1. Cu2In3Sn (Amm2, no. 38): r²SCAN unit-cell parameter a 4.406 angstrom, unit cell dimension b 3.272 angstrom, lattice parameter c 17.37 angstrom, crystallographic density Dx 7.830 g/cm3, mean NN distance 2.825 angstrom, shortest bond length from Sn to its first coordination sphere 2.930 angstrom
2. Tl2SrPbI6 (C2/m), -3% biaxial strain in the (001) plane: r²SCAN unit-cell parameter a 14.88 angstrom, unit cell dimension b 4.560 angstrom, lattice parameter c 12.27 angstrom, crystallographic density Dx 5.848 g/cm3, mean NN distance 3.275 angstrom, shortest bond length from I to its first coordination sphere 3.213 angstrom
3. Ni2GeSi (P2_1/m, no. 11), +0.8% equibiaxial strain in (100): GGA-PBEsol unit-cell parameter a 5.139 angstrom, unit cell dimension b 3.440 angstrom, lattice parameter c 5.685 angstrom, crystallographic density Dx 7.207 g/cm3, mean NN distance 2.293 angstrom, shortest bond length from Ge to its first coordination sphere 2.332 angstrom
4. AlB5N5P (P3m1, no. 156), at p = 2 GPa: PBE+D3(BJ) unit-cell parameter a 2.649 angstrom, lattice parameter c 18.57 angstrom, crystallographic density Dx 2.680 g/cm3, mean NN distance 1.601 angstrom, shortest bond length from B to its first coordination sphere 1.529 angstrom, largest B–ligand distance in the first coordination shell 1.802 angstrom
5. SnGeSb4Te8, sheet: GGA-PBE unit-cell parameter a 4.307 angstrom, unit cell dimension b 7.471 angstrom, mean NN distance 2.997 angstrom, vertical distance between the top and bottom atoms 11.34 angstrom, shortest bond length from Ge to its first coordination sphere 2.804 angstrom, largest Ge–ligand distance in the first coordination shell 2.838 angstrom
6. Sc2AlN3 (P-3m1, no. 164), ε_[0001] = -0.8%, uniaxial: GGA-PBEsol unit-cell parameter a 3.083 angstrom, lattice parameter c 7.425 angstrom, crystallographic density Dx 4.319 g/cm3, mean NN distance 2.152 angstrom, shortest bond length from Al to its first coordination sphere 2.101 angstrom, largest Al–ligand distance in the first coordination shell 2.101 angstrom
7. Ti2Mo2CN (I-4m2): r²SCAN unit-cell parameter a 4.239 angstrom, lattice parameter c 8.468 angstrom, crystallographic density Dx 6.845 g/cm3, mean NN distance 2.022 angstrom, shortest bond length from Ti to its first coordination sphere 2.047 angstrom, largest Ti–ligand distance in the first coordination shell 2.121 angstrom
8. GeSb2Se2Te2 (R3m, no. 160), -0.8% equibiaxial strain in (0001): rev-vdW-DF2 unit-cell parameter a 4.128 angstrom, lattice parameter c 40.25 angstrom, crystallographic density Dx 6.117 g/cm3, mean NN distance 2.871 angstrom, shortest bond length from Te to its first coordination sphere 2.807 angstrom, largest Te–ligand distance in the first coordination shell 3.180 angstrom
9. NbMo (Cmmm, no. 65): r²SCAN unit-cell parameter a 3.224 angstrom, unit cell dimension b 4.596 angstrom, lattice parameter c 4.504 angstrom, crystallographic density Dx 9.398 g/cm3, mean NN distance 2.770 angstrom, shortest bond length from Mo to its first coordination sphere 2.770 angstrom
10. IrCo2Pt (C2/m, no. 12): GGA-PBEsol unit-cell parameter a 8.545 angstrom, unit cell dimension b 2.646 angstrom, lattice parameter c 4.602 angstrom, crystallographic density Dx 16.39 g/cm3, mean NN distance 2.576 angstrom, angle between the a and c axes of the conventional cell 100.3 degrees
11. CoMnAs2 (Pmn21), at 12 GPa: GGA-PBE unit-cell parameter a 3.326 angstrom, unit cell dimension b 5.298 angstrom, lattice parameter c 5.836 angstrom, crystallographic density Dx 8.516 g/cm3, mean NN distance 2.302 angstrom, shortest bond length from Co to its first coordination sphere 2.308 angstrom
12. WCrO6 (P2_1/m, no. 11), +2% equibiaxial strain in (001): rev-vdW-DF2 unit-cell parameter a 3.974 angstrom, unit cell dimension b 3.693 angstrom, lattice parameter c 13.46 angstrom, crystallographic density Dx 5.579 g/cm3, mean NN distance 1.733 angstrom, shortest bond length from O to its first coordination sphere 1.587 angstrom
13. PbSnP2 (R3m, no. 160), +1.5% equibiaxial strain in (0001): PBE+D3(BJ) unit-cell parameter a 4.080 angstrom, lattice parameter c 26.02 angstrom, crystallographic density Dx 5.152 g/cm3, mean NN distance 2.572 angstrom, shortest bond length from P to its first coordination sphere 2.489 angstrom, largest P–ligand distance in the first coordination shell 2.716 angstrom
14. In3GaTeSe3 (P3m1, no. 156), ε_[1-100] = -2.4%, uniaxial: PBE+D3(BJ) unit-cell parameter a 3.978 angstrom, lattice parameter c 16.72 angstrom, crystallographic density Dx 5.560 g/cm3, mean NN distance 2.635 angstrom, shortest bond length from In to its first coordination sphere 2.619 angstrom, largest In–ligand distance in the first coordination shell 2.801 angstrom
15. ScGaO3 (P6_3/mmc, no. 194): GGA-PBEsol unit-cell parameter a 3.289 angstrom, lattice parameter c 11.73 angstrom, crystallographic density Dx 4.914 g/cm3, mean NN distance 1.968 angstrom
16. TlAuNP (R3m, no. 160), at p = 3 GPa: GGA-PBEsol unit-cell parameter a 3.551 angstrom, lattice parameter c 20.47 angstrom, crystallographic density Dx 9.942 g/cm3, mean NN distance 2.207 angstrom
17. GeSiO4 (Cmmm, no. 65), -1% equibiaxial strain in (100): GGA-PBE unit-cell parameter a 6.148 angstrom, unit cell dimension b 6.140 angstrom, lattice parameter c 2.773 angstrom, crystallographic density Dx 5.226 g/cm3, mean NN distance 1.816 angstrom, shortest bond length from O to its first coordination sphere 1.793 angstrom
18. Sc2InAlN4 (Pmmm), at 5 GPa: GGA-PBEsol unit-cell parameter a 3.078 angstrom, unit cell dimension b 4.426 angstrom, lattice parameter c 6.228 angstrom, crystallographic density Dx 5.630 g/cm3, mean NN distance 2.136 angstrom, shortest bond length from Sc to its first coordination sphere 2.158 angstrom
19. Na4VCr3O8 (C2/m, no. 12): PBE+U unit-cell parameter a 10.49 angstrom, unit cell dimension b 6.120 angstrom, lattice parameter c 6.423 angstrom, angle between the a and c axes of the conventional cell 122.9 degrees
20. PbMnI4 (R-3m), +0.5% biaxial strain in the (0001) plane: PBE+D3(BJ) unit-cell parameter a 4.283 angstrom, lattice parameter c 41.68 angstrom, crystallographic density Dx 5.793 g/cm3, mean NN distance 3.069 angstrom, shortest bond length from Pb to its first coordination sphere 3.207 angstrom, largest Pb–ligand distance in the first coordination shell 3.207 angstrom
21. Ga3Al3NAs5 (Pm), -1.2% uniaxial strain along [001]: GGA-PBEsol unit-cell parameter a 5.424 angstrom, unit cell dimension b 3.849 angstrom, lattice parameter c 11.59 angstrom, crystallographic density Dx 4.659 g/cm3, mean NN distance 2.267 angstrom, shortest bond length from Al to its first coordination sphere 1.920 angstrom
22. Nb3VC2N2 (Cm, no. 8): GGA-PBEsol unit-cell parameter a 7.526 angstrom, unit cell dimension b 2.942 angstrom, lattice parameter c 7.581 angstrom, crystallographic density Dx 7.590 g/cm3, mean NN distance 2.144 angstrom, angle between the a and c axes of the conventional cell 95.59 degrees
23. spinel MgGa2O4 (Fd-3m): DFT-LDA unit-cell parameter a 8.286 angstrom, crystallographic density Dx 5.319 g/cm3, mean NN distance 1.962 angstrom, shortest bond length from Mg to its first coordination sphere 1.953 angstrom, largest Mg–ligand distance in the first coordination shell 1.953 angstrom [expt.: a = 8.28 Å (partly inverse spinel, inversion parameter 0.33), density 5.298 g/cm³ (spinel, X-ray density)]
24. AlBN2 (P-6m2, no. 187): rVV10 unit-cell parameter a 2.882 angstrom, lattice parameter c 6.518 angstrom, crystallographic density Dx 2.331 g/cm3, mean NN distance 1.664 angstrom
25. Ge2SSe (Pm, no. 6): r2SCAN+rVV10 unit-cell parameter a 4.489 angstrom, unit cell dimension b 7.414 angstrom, lattice parameter c 10.81 angstrom, crystallographic density Dx 4.730 g/cm3, mean NN distance 2.465 angstrom, angle between the a and c axes of the conventional cell 90.21 degrees
26. PbSnCl4 (R-3m, no. 166): GGA-PBE unit-cell parameter a 4.963 angstrom, lattice parameter c 24.30 angstrom, crystallographic density Dx 4.496 g/cm3, mean NN distance 3.023 angstrom, shortest bond length from Sn to its first coordination sphere 3.010 angstrom, largest Sn–ligand distance in the first coordination shell 3.030 angstrom
27. K2CaC2O6 (R-3m, no. 166), -3% equibiaxial strain in (0001): r²SCAN unit-cell parameter a 5.234 angstrom, lattice parameter c 18.66 angstrom, crystallographic density Dx 2.682 g/cm3, mean NN distance 1.652 angstrom, shortest bond length from K to its first coordination sphere 2.777 angstrom, largest K–ligand distance in the first coordination shell 2.871 angstrom [expt.: unstrained K2CaC2O6 (buetschliite, R-3m): density 2.61 g/cm³; unstrained K2CaC2O6 (R-3m): a = 5.387, c = 18.16 Å (diffraction)]
28. InAl2N3 (Cc), +1.5% biaxial strain in the (010) plane: GGA-PBEsol unit-cell parameter a 9.884 angstrom, unit cell dimension b 5.581 angstrom, lattice parameter c 6.199 angstrom, crystallographic density Dx 4.801 g/cm3, mean NN distance 1.937 angstrom, shortest bond length from N to its first coordination sphere 1.876 angstrom
29. LiLa4VO8 (Cmmm, no. 65): PBE+U unit-cell parameter a 5.461 angstrom, unit cell dimension b 12.69 angstrom, lattice parameter c 5.475 angstrom
30. Ba2SnPbO6 (P4/mmm, no. 123), at p = 10 GPa: GGA-PBEsol unit-cell parameter a 4.121 angstrom, lattice parameter c 8.251 angstrom, crystallographic density Dx 8.254 g/cm3, mean NN distance 2.208 angstrom, shortest bond length from Ba to its first coordination sphere 2.887 angstrom, largest Ba–ligand distance in the first coordination shell 2.945 angstrom
31. anosovite-type Ta3N5, +0.8% equibiaxial strain in (001): GGA-PBE unit-cell parameter a 3.937 angstrom, unit cell dimension b 10.39 angstrom, lattice parameter c 10.28 angstrom, crystallographic density Dx 9.671 g/cm3, mean NN distance 2.019 angstrom, shortest bond length from N to its first coordination sphere 1.969 angstrom [expt.: Ta3N5 (Cmcm): a = 3.893, b = 10.264, c = 10.264 Å (diffraction, on the paper's own axes); unstrained Ta3N5 (Cmcm): density 9.85 g/cm³]
32. PbCd3S4 (R3m, no. 160): GGA-PBE unit-cell parameter a 4.234 angstrom, lattice parameter c 43.79 angstrom, crystallographic density Dx 4.928 g/cm3, mean NN distance 2.604 angstrom